Simulation summary

[DFT-HSE06] monoclinic GdBiO₃ (space group Cm): calculated band gap = 4.06 eV [experiment: GdBiO3 (fluorite-type cubic, Fm-3m): band gap = 2.25 eV (powder, UV-Vis diffuse reflectance)]
[PET-OMat-S (machine-learned potential)] tetragonal MgIr₃ (space group I4/mmm), neutral H interstitial, 32-atom host supercell, Ir-rich regime: defect formation energy = 0.41 eV
[DFT-r2SCAN] orthorhombic Pd₅CuIn₂ (space group Pbam), neutral Pd vacancy (site 3 of 3), 32-atom supercell, elemental reference states: defect formation energy = 1.37 eV
[AM05] monoclinic Rb₂Ag₄S₃ (space group C2/m), substitutional I on the S site (site 3 of 3), 1 of 12 replaced: calculated gap between filled and empty levels = 0.000 eV
[DFT-r2SCAN] MgCoCrS4 (space group Imma), neutral Cr-on-Co antisite, 28-atom cell: net spin moment of the cell = 15 μB, largest spin moment on one atom = 2.768 μB
[DFT-PBEsol] monoclinic FePtNi (space group C2), (100) surface, thickness t = 8.5 Å: work function = 5.14 eV
[PET-OMat-S (machine-learned potential)] trigonal Zr₃Co₂Cu₃ (space group P31m), neutral C interstitial, 24-atom supercell, elemental reference states: defect formation energy = 0.68 eV
[DFT-PBEsol] γ-TiAl (space group P4/mmm), substitutional Zr on the Ti site, 1 of 16 replaced: density of states within about 0.4 eV of the Fermi level = 0.892 states/eV per atom
[DFT-PBEsol] orthorhombic Hf₂CrN₃ (space group Immm), (001) surface, thickness t = 9.2 Å: net moment = 0.48 μB per atom
[PET-OMat-S+D3(BJ) (machine-learned potential)] monoclinic Ga₂AlInP₃As (space group Cm): volume = 22.1 Å³ per atom
[DFT-HSE06] B2 PuSe, neutral Se vacancy, 32-atom supercell: net spin moment of the cell = 97.75 μB, largest spin moment on one atom = 5.397 μB
[DFT-r2SCAN] beta-Al₂TiO₅ (space group Cmcm), substitutional P on the Al site, 1 of 12 replaced: substitution energy = 5.83 eV
[TPSS] tetragonal SrTiO₃, substitutional Ba on the Sr site, 1 of 8 replaced (remark: doubtful: it includes the strain energy of another functional's geometry): substitution energy = 0.20 eV
[r²SCAN+D3(BJ)] trigonal Ga₄Al₄Te₃Se₅ (space group P3m1), substitutional As on the Te site (site 1 of 3), 1 of 9 replaced (remark: doubtful): net spin moment of the cell = 0.333 μB, largest spin moment on one atom = 0.049 μB
[DFT-HSE06] MgPd7As2Te2 (space group I4/mmm): density of states within about 0.4 eV of the Fermi level = 0.324 states/eV per atom
[DFT-HSE06] tetragonal Ni₅Ga₄Al (space group P4/mmm), (110) surface, thickness t = 4.1 Å: calculated band gap = 0.00 eV